Calculations on monoclinic Ba2Zr3O8(110) (space group C2/m) (5.7 Å film) with r²SCAN yield a surface energy of 0.91 J m-2. With HSE06, we obtain for trigonal TaWMo2C4 (space group P3m1) a density of states N(E) averaged over approximately E_F ± 0.2 eV of 0.256 states/eV per atom. With HSEsol, we obtain for the (100) surface of AgZnPO4 (space group I-4) (5.1 Å film) an ionisation energy of 7.92 eV. Calculations on tetragonal Ti4Ru5Si(101) (space group P4/mmm) (11.9 Å film) with r²SCAN yield a mean nearest-neighbour distance of 2.514 angstrom, a distance between the top and bottom atomic planes of the slab of 11.26 angstrom and a shortest interatomic distance of 2.376 angstrom. Calculations on neutral antisite Ag on the Bi sublattice in tetragonal La2AgBi (space group P4/mmm) (32-atom cell, from the pure elements) with r²SCAN+SOC (remark: doubtful: it includes the strain energy of another functional's geometry) yield a ΔE_f of 1.82 eV. Calculations on tetragonal BaMg2AuZn(100) (space group I4mm) (6.7 Å film) with HSE06 yield a theoretical bandgap energy of 0.00 eV. Calculations on a Ge atom occupying a Te lattice site in chalcopyrite silver gallium telluride (1 in 16) with DD-PBE0 (remark: doubtful: the k-points may have missed a band edge, or a crossing of bands) yield a theoretical largest E_g near the Fermi energy of 0.613 eV and a theoretical gap between the highest occupied and lowest unoccupied levels of 0.613 eV. Experimentally, undoped AgGaTe2 (I-42d) has a band gap of 1.32 eV. Calculations on a Pd atom occupying a Pt lattice site in 1T-platinum disulfide (space group P-3m1) (11.1% Pd) with r²SCAN+D3(BJ) yield a length of lattice vector a of 3.550 angstrom, a lattice constant c of 5.070 angstrom, an average distance from the dopant site to its 6 nearest neighbors of 2.393 angstrom and a per-atom volume change ΔV/V_0 of -0.452 %. With PET-OMat-S (machine-learned potential), we obtain for Sc3HfCu2 (space group P4/mmm) a formation energy from the elements of -0.16 eV/atom. Calculations on HfGeO4 (space group P4/nbm) with r²SCAN (remark: doubtful) yield a harmonic mean of the directional hole effective masses of 2.076 m_0. Calculations on a neutral Cs interstitial in monoclinic CsC2O2 (space group C2/m) (40-atom cell) with HISS yield a theoretical largest E_g near the Fermi energy of 2.358 eV, a theoretical gap between the highest occupied and lowest unoccupied levels of 1.313 eV, a net spin magnetic moment per cell of 1 μB and a maximum atom-resolved spin moment of 0.065 μB. With HSE06, we obtain for a slab model of the (100) surface of ordered Sc0.2In0.8N (about 7 Å thick ({310} on the underlying cubic axes), with Ga for the outermost In) an electron affinity (EA) of 4.67 eV. With BEEF-vdW, we obtain for a Ni atom occupying a Pt lattice site in rhombohedral Sr2PtPd3 (space group R-3m) (1 in 4) (remark: doubtful: it includes the strain energy of another functional's geometry) an energy of substitution of 1.24 eV. With LDA, we obtain for cubic Cs2NaTiBr6(110) (space group Fm-3m) (15.4 Å film) (remark: doubtful: it includes the strain energy of another functional's geometry) a surface energy of 0.28 J m-2. Calculations on trigonal ordered Ba0.5Sr0.5AgSb (space group P-3m1) with HSE06 yield a theoretical largest E_g near the Fermi energy of 0.496 eV and a theoretical gap between the highest occupied and lowest unoccupied levels of 0.496 eV. With r²SCAN+SOC, we obtain for hexagonal Sc4InBiN2(11-20) (space group P-6m2) (6.6 Å film) a WF of 3.37 eV. With PBEsol, we obtain for tetragonal LaPd5Al2(100) (space group I4/mmm) (10.4 Å film) a theoretical bandgap energy of 0.00 eV. Calculations on Sc4InAl (space group P-6m2) with MACE-MPA-0 (machine-learned potential) yield an atomic volume of 22.4 Å³ per atom. Calculations on monoclinic yttrium(III) selenide (space group C2/c) with SevenNet-0+D3(BJ) (machine-learned potential) yield a lowest zone-center optical phonon frequency (negative if imaginary) of 39.29 cm⁻¹. Calculations on trigonal Nb2CN (space group P3m1) with rVV10 yield a density of states N(E) averaged over approximately E_F ± 0.4 eV of 0.400 states/eV per atom. Calculations on Co substituting for Cu (site 1 of 2) in Cu3SbS4 (space group Pmn21) (1 in 12) with BEEF-vdW yield a density of states N(E) averaged over approximately E_F ± 0.4 eV of 0.466 states/eV per atom. With HSE06, we obtain for orthorhombic BaGa2Al4(100) (space group Cmmm) (9.0 Å film) a WF of 3.52 eV. With SevenNet-l3i5 (machine-learned potential), we obtain for orthorhombic K2Au4AsPSe8 (space group P222) (remark: doubtful: it relaxed to a cell whose proportions differ from the given one's by over 8%) a formation energy from the elements of -0.34 eV/atom. Calculations on rhombohedral CaTiSb2(11-20) (space group R3m) (6.0 Å film) with PBEsol yield a surface energy of 0.82 J m-2. With r²SCAN, we obtain for orthorhombic cobalt monoboride(110) (space group Pnma) (3.9 Å film) a density of states N(E) averaged over approximately E_F ± 0.2 eV of 0.424 states/eV per atom, a spin polarization near E_F of -67.26 % and a maximum atom-resolved spin moment of 1.252 μB. Calculations on a sheet of SnSe (space group P21/m) (2 layers) with r²SCAN+rVV10 (remark: doubtful: the cells may differ in a second way, such as a distortion that only some of them made, so their differences needn't come from the stated change) yield a cleavage energy E_cl of 0.43 J m-2. With AM05, we obtain for orthorhombic W2TiVO8(100) (space group Imm2) (10.1 Å film) a density of states N(E) averaged over approximately E_F ± 0.2 eV of 0.389 states/eV per atom, a spin polarization near E_F of 9.87 % and a maximum atom-resolved spin moment of 0.649 μB. With HSE06, we obtain for a Fe atom occupying a Ti lattice site in Heusler TiCu2Al (1 in 8) an energy of substitution of 1.03 eV. With HSE06, we obtain for a Li atom occupying a Mg lattice site in orthorhombic MgPd3O6 (space group Cmmm) (1 in 4) a theoretical gap between the highest occupied and lowest unoccupied levels of 0.000 eV. Calculations on a slab model of the (110) surface of MnFeAl2 (about 8 Å thick, with V for the outermost Al) with r²SCAN (remark: doubtful) yield a WF of 4.67 eV. With PBEsol, we obtain for a Sn atom occupying an As lattice site in chalcopyrite magnesium silicon arsenide (3.12% Sn) a net spin magnetic moment per cell of 1 μB and a maximum atom-resolved spin moment of 0.174 μB. Calculations on a Ca atom occupying a Sr lattice site in cubic Sr3Ta4O12 (space group Im-3) (1 in 6) with r²SCAN+SOC (remark: doubtful: it includes the strain energy of another functional's geometry) yield an energy of substitution of 0.43 eV.